Computed values

When BaNi2As2 (space group P-3m1) is calculated with DFT-PBEsol, the density of states within about 0.2 eV of the Fermi level is 0.601 states/eV per atom, the shear modulus (Hill average) is 34.56 GPa, the Young's modulus (Hill average) is 90.77 GPa, the elastic constant C11 is 121.7 GPa, the elastic constant C12 is 52.25 GPa and the elastic constant C13 is 58.88 GPa.

When dhcp Pd ([11-20] axis strained uniaxially by -1.6%) is calculated with DFT (r2SCAN), the density of states within about 0.2 eV of the Fermi level is 2.039 states/eV per atom, the mean Fermi velocity is 2.469 10⁵ m/s, the energy relative to the unstrained cell is 1.221 meV/atom and the uniaxial stress, positive in tension is -2.002 GPa.

In experiments on unstrained NiSi2 (Fm-3m), the plasma energy is 4.6 eV (Drude fit to optical constants). In experiments on unstrained NiSi2 (Fm-3m), the plasma energy is 4.6 eV. When NiSi2 (space group Fm-3m) (+2% biaxial strain in the (001) plane) is calculated with DFT-PBEsol, the density of states within about 0.2 eV of the Fermi level is 0.298 states/eV per atom, the mean Fermi velocity is 6.559 10⁵ m/s, the Drude plasma energy (mean over directions) is 5.493 eV, the Drude plasma energy (in the basal plane) is 5.627 eV, the Drude plasma energy (along c) is 5.213 eV and the resistivity times mean free path, ρλ (mean over directions) is 13.01 10⁻¹⁶ Ω m².

When Ni3SnN (space group No. 221) (biaxially strained by -3% in the (111) plane) is calculated with HISS, the density of states within about 0.2 eV of the Fermi level is 0.218 states/eV per atom.

When VNb2TaC4 (space group No. 25) (keeping the TiNb2TaC4 lattice) is calculated with hybrid DFT (HSE06), the density of states within about 0.2 eV of the Fermi level is 0.332 states/eV per atom.

We ran vdW-DF2 on CaPdAg4 (space group F-43m) and found that its density of states within about 0.2 eV of the Fermi level is 0.308 states/eV per atom.

When CaZnSn (space group No. 186) is calculated with DFT (r2SCAN), the density of states within about 0.2 eV of the Fermi level is 0.086 states/eV per atom.

When CdCo3Ge2 (space group No. 191) is calculated with DFT (LDA), the density of states within about 0.2 eV of the Fermi level is 1.011 states/eV per atom and the largest spin moment on one atom is 0.123 μB.

When MgPt6Pd (space group No. 225) is calculated with WC (remark: doubtful), the density of states within about 0.2 eV of the Fermi level is 1.016 states/eV per atom.

We ran LDA (VWN) on TiAu2 (space group No. 139) and found that its density of states within about 0.2 eV of the Fermi level is 0.773 states/eV per atom, its mean Fermi velocity is 1.657 10⁵ m/s and its largest spin moment on one atom is 0.000 μB.

When YZrF6 (space group Fm-3m) (+1.5% uniaxial strain along [110], other dimensions held) is calculated with DFT (r2SCAN), the density of states within about 0.2 eV of the Fermi level is 1.020 states/eV per atom, the energy relative to the unstrained cell is 1.627 meV/atom and the uniaxial stress, positive in tension is 1.699 GPa.

When Heusler ZrPd2Al (biaxially strained by +3% in the (001) plane) is calculated with DFT-PBEsol, the density of states within about 0.2 eV of the Fermi level is 0.698 states/eV per atom, the mean Fermi velocity is 3.655 10⁵ m/s, the energy relative to the unstrained cell is 9.818 meV/atom and the mean in-plane stress, positive in tension is 3.334 GPa.

When SrAuAs (space group No. 187) is calculated with BEEF-vdW, the density of states within about 0.2 eV of the Fermi level is 0.054 states/eV per atom.

We ran DFT (r2SCAN) on CoIr2Si6 (space group No. 164) and found that its density of states within about 0.2 eV of the Fermi level is 0.314 states/eV per atom.

When B1 TaC (biaxially strained by +1.6% in the (110) plane) is calculated with rev-vdW-DF2, the density of states within about 0.2 eV of the Fermi level is 0.319 states/eV per atom, the mean Fermi velocity is 9.368 10⁵ m/s and the mean in-plane stress, positive in tension is 10.08 GPa.

When anti-CdCl2-type Y2C ([11-20], [1-100] shear strain component = +3%) is calculated with HISS, the density of states within about 0.2 eV of the Fermi level is 0.378 states/eV per atom, the mean Fermi velocity is 2.018 10⁵ m/s, the energy relative to the unstrained cell is 4.392 meV/atom and the shear stress is 2.022 GPa.

We ran DFT (r2SCAN) on CaPbO2S (space group No. 99) and found that its density of states within about 0.2 eV of the Fermi level is 0.161 states/eV per atom.

When Y2CuZnP2O2 (space group No. 115) (keeping the Y2CuZnAs2O2 lattice) is calculated with r2SCAN+rVV10, the density of states within about 0.2 eV of the Fermi level is 0.198 states/eV per atom.

When MgAgZn (space group No. 107) is calculated with SCAN+rVV10, the density of states within about 0.2 eV of the Fermi level is 0.236 states/eV per atom and the mean Fermi velocity is 12.00 10⁵ m/s.

When Ti5Te (space group No. 12) is calculated with rev-vdW-DF2, the density of states within about 0.2 eV of the Fermi level is 1.216 states/eV per atom.

When V3C4 (space group No. 71) is calculated with hybrid DFT (HSE06), the density of states within about 0.2 eV of the Fermi level is 0.327 states/eV per atom.

When Ga2AlNSb2 (space group No. 44) is calculated with r2SCAN+SOC, the density of states within about 0.2 eV of the Fermi level is 0.100 states/eV per atom.

We ran SCAN on ZrNi2P2 (space group I4/mmm) and found that its density of states within about 0.2 eV of the Fermi level is 0.343 states/eV per atom.

When MgZr2Rh (space group P4mm) (at 3 GPa) is calculated with hybrid DFT (HSE06), the density of states within about 0.2 eV of the Fermi level is 0.368 states/eV per atom and the mean Fermi velocity is 5.029 10⁵ m/s.

When WMo6 (space group No. 166) is calculated with hybrid DFT (HSE06), the density of states within about 0.2 eV of the Fermi level is 0.431 states/eV per atom.

When ZrTaNb2Ge2 (space group No. 99) is calculated with hybrid DFT (HSE06), the density of states within about 0.2 eV of the Fermi level is 0.260 states/eV per atom, the elastic constant C11 is 210.6 GPa, the elastic constant C12 is 223.1 GPa, the elastic constant C13 is 92.92 GPa, the elastic constant C33 is 368.9 GPa and the elastic constant C44 is 5.38 GPa.

We ran DFT (LDA) on AgAuCuSbTe4 (space group No. 16) and found that its density of states within about 0.2 eV of the Fermi level is 0.660 states/eV per atom.

When YWB4 (space group P6/mmm) is calculated with LDA (VWN)+SOC, the density of states within about 0.2 eV of the Fermi level is 0.284 states/eV per atom.

When RuSn2 (space group No. 140) (biaxially strained by -1.6% in the (100) plane) is calculated with r2SCAN-L, the density of states within about 0.2 eV of the Fermi level is 0.649 states/eV per atom.

When MoPt2Au2 (space group No. 164) is calculated with LDA (VWN), the density of states within about 0.2 eV of the Fermi level is 0.881 states/eV per atom.

We ran optPBE-vdW on AuCu5Sn2 (space group No. 139) (keeping the AuCu5Ga2 lattice) and found that its density of states within about 0.2 eV of the Fermi level is 0.287 states/eV per atom.

When Si2CGe (space group Pmm2) is calculated with vdW-DF, the density of states within about 0.2 eV of the Fermi level is 0.071 states/eV per atom.